{"formula": "ScPtP", "sg": "Pnma, #62", "xc": "r2SCAN meta-GGA", "V/N [Å³/atom]": 16}
{"formula": "Bi3InTa4O16", "sg": "P1, #1", "xc": "HSE06 hybrid DFT", "V/N [Å³/atom]": 13}
{"formula": "pyrochlore yttrium pyrogermanate", "xc": "r2SCAN meta-GGA", "V/N [Å³/atom]": 11, "measured": "Y2Ge2O7 (P41212): volume = 13.02 Å³/atom (diffraction)"}
{"formula": "Mg2Ag5Al", "sg": "Pbam, #55", "xc": "DFT-LDA", "V/N [Å³/atom]": 16}
{"formula": "Sc2RuPd", "sg": "P4/mmm", "xc": "r2SCAN meta-GGA", "V/N [Å³/atom]": 17}
{"formula": "LiCuZrTe3", "sg": "C2/m, #12", "xc": "r2SCAN meta-GGA", "V/N [Å³/atom]": 27}
{"formula": "ScNi2Ga", "sg": "Fm-3m", "xc": "r²SCAN+rVV10", "V/N [Å³/atom]": 13, "measured": "volume = 13.67 Å³/atom (diffraction)"}
{"formula": "ordered Sn0.25Ge0.5Si0.25", "sg": "I-42d, #122", "xc": "r²SCAN+rVV10", "V/N [Å³/atom]": 24}
{"formula": "BiSc4Te3", "sg": "P63/mmc", "xc": "r2SCAN meta-GGA", "V/N [Å³/atom]": 26}
{"formula": "Tb3NbO7", "sg": "Cmcm", "xc": "r2SCAN meta-GGA", "V/N [Å³/atom]": 13}
{"formula": "YAgTe2", "sg": "R-3m, #166", "xc": "r²SCAN+rVV10", "V/N [Å³/atom]": 29}
{"formula": "CaFe2O6", "sg": "P-31m, #162", "xc": "r2SCAN meta-GGA", "V/N [Å³/atom]": 11}
{"formula": "AgMg2GaS4", "sg": "I-42m, #121", "xc": "r²SCAN+rVV10", "V/N [Å³/atom]": 22}
{"formula": "Na2PtSb2", "sg": "Cmmm, #65", "xc": "r²SCAN+rVV10", "V/N [Å³/atom]": 26}
{"formula": "zirconium molybdate (ZrMo2O8)", "sg": "C2/m, #12", "xc": "vdW-DF-cx", "V/N [Å³/atom]": 15, "measured": "ZrMo2O8 (C2/c): volume = 13.00 Å³/atom (diffraction)"}
{"formula": "CaZn7O8", "sg": "P3m1", "xc": "r²SCAN+rVV10", "V/N [Å³/atom]": 12}
{"formula": "Li3TcN3", "sg": "P21/c, #14", "xc": "r2SCAN meta-GGA", "V/N [Å³/atom]": 11}
{"formula": "Ti5Zn2Al", "sg": "P4/mmm, #123", "xc": "r2SCAN meta-GGA", "V/N [Å³/atom]": 16}
{"formula": "TaNb3C4", "sg": "Pm-3m", "xc": "r²SCAN+rVV10", "V/N [Å³/atom]": 11}
{"formula": "Sc2Ir3Al", "sg": "P-3m1, #164", "xc": "r2SCAN meta-GGA", "V/N [Å³/atom]": 15}
{"formula": "BaMg8Cd23Se32", "sg": "P-42m", "xc": "HSEsol", "V/N [Å³/atom]": 28}
{"formula": "SbS", "sg": "Pbcn, #60", "xc": "r²SCAN+D4", "V/N [Å³/atom]": 26}
{"formula": "tin ditelluride (SnTe2)", "sg": "I4/mcm, #140", "xc": "r²SCAN+rVV10", "V/N [Å³/atom]": 31}
{"formula": "gamma-dipotassium carbonate", "xc": "r²SCAN+rVV10", "V/N [Å³/atom]": 15, "measured": "volume = 15.66 Å³/atom (diffraction)"}
{"formula": "ZnAl10O16", "sg": "R3m, #160", "xc": "r2SCAN meta-GGA", "V/N [Å³/atom]": 9}
{"formula": "GdCuW2O8", "sg": "P-1, #2", "xc": "r²SCAN+U", "V/N [Å³/atom]": 13, "measured": "volume = 12.63 Å³/atom (diffraction)"}
{"formula": "Fe3Ga2Ge4", "sg": "Cm, #8", "case": "without spin polarization", "xc": "r2SCAN meta-GGA", "V/N [Å³/atom]": 14}
{"formula": "NbSe2", "sg": "C2/m", "xc": "r²SCAN+rVV10", "V/N [Å³/atom]": 22, "measured": "NbSe2 (P-6m2): volume = 22.24 Å³/atom (diffraction)"}
{"formula": "Cu3V4O12", "sg": "Im-3, #204", "xc": "r2SCAN meta-GGA", "V/N [Å³/atom]": 10}
{"formula": "SrCaSn", "sg": "Pnma, #62", "case": "without spin polarization", "xc": "r2SCAN meta-GGA", "V/N [Å³/atom]": 34, "measured": "SrCaSn (Pnma): volume = 35.12 Å³/atom (diffraction)"}
{"formula": "Ag16Hg8Ge7TcO32", "sg": "P2, #3", "xc": "r2SCAN meta-GGA", "V/N [Å³/atom]": 15}
{"formula": "Ca12ThTi11(BO3)24", "sg": "P-1, #2", "xc": "r2SCAN meta-GGA", "V/N [Å³/atom]": 11}